First-principles data

Formula	Symmetry	Case	Theory	Remark	Volume per atom [Å³/atom]	lab value
Al₃CuLu₂	Cm	-	HSE06	-	19.5	-
Co₂LuCaGe₂	C2/m	-	N12	-	17.3	-
CuGePTe	R3m	-	r2SCAN	-	23.1	-
ZnCu₃	P4/mmm	-	HSE12	-	12.5	-
Cu₂Sb	Fm3̄m	-	HSE06	-	18.6	Cu2Sb (P4/nmm): volume 16.28 Å³/atom (diffraction)
Ti₃MgC	Pm3̄m	-	TM	-	15.2	-
alpha-quartz GeO₂	-	+1.5% (0001) biaxial strain	PBEsol	-	14.0	unstrained GeO2 (P3121): volume 13.54 Å³/atom (298 K, diffraction)
Zn₃CdSe₄	P4̄m2	+0.75% (110) biaxial strain	PBEsol	-	23.8	-
Sn₄Ga₂Pd₂SrBa	Amm2	-	PET-OMat-S (machine-learned potential)	-	25.5	-
TaAu3	P-6m2	-	HSE12s	-	17.7	-
AlAgTe₂	Pmn2₁	-0.8% (100) biaxial strain	rev-vdW-DF2	-	31.5	unstrained AlAgTe2 (I-42d): volume 29.31 Å³/atom (diffraction)
PbGe3	R-3m	-	r2SCAN	-	27.2	-
ZnSmMg	P6̄2m	-	PET-OMat-S (machine-learned potential)	-	23.7	-
Mo₅Ta	Cmmm	-1% (001) biaxial strain	r2SCAN	-	15.8	-
In₂Se	C2/m	-	PET-OMat-S (machine-learned potential)	-	29.1	-
WLuO₄	P2/c	-	HSE06	-	11.9	-
ScRuNiAl	F-43m	-	PBEsol	-	13.9	-
IrRu	Pm-3m	-	MACE-MPA-0 (machine-learned potential)	-	14.9	-
Bi3FeO	Pm-3m	-	LDA	not the ground state	21.7	-
Mg₃BN₃	P4/mmm	-	r2SCAN	-	10.6	Mg3BN3 (P63/mmc): volume 12.46 Å³/atom (diffraction)
AlGa₂InAs₄	Pmm2	+1.6% (100) biaxial strain	r2SCAN	-	24.7	-
Ba8Cu3Au	C2/m	-	r2SCAN	-	40.9	-
Be2Sn2P3Sb	C2	-	PET-MAD-S 1.6 (machine-learned potential)	-	21.7	-
SnHgAgCuSe₄	I4̄	-	r2SCAN	-	26.3	-